Benchmark for C4H8Cl2N8Zn (P21/c)

### Volume
| source | value | notes |
|---|---|---|
| rVV10 | 11.59 Å³/atom | calculated |
| r²SCAN+D3(BJ) | 11.46 Å³/atom | calculated |
| r²SCAN+rVV10 | 11.34 Å³/atom | calculated |
| PET-OMat-S+D3(BJ) (machine-learned potential) | 11.75 Å³/atom | calculated |
| measured | 12.12 Å³/atom | 293 K, diffraction |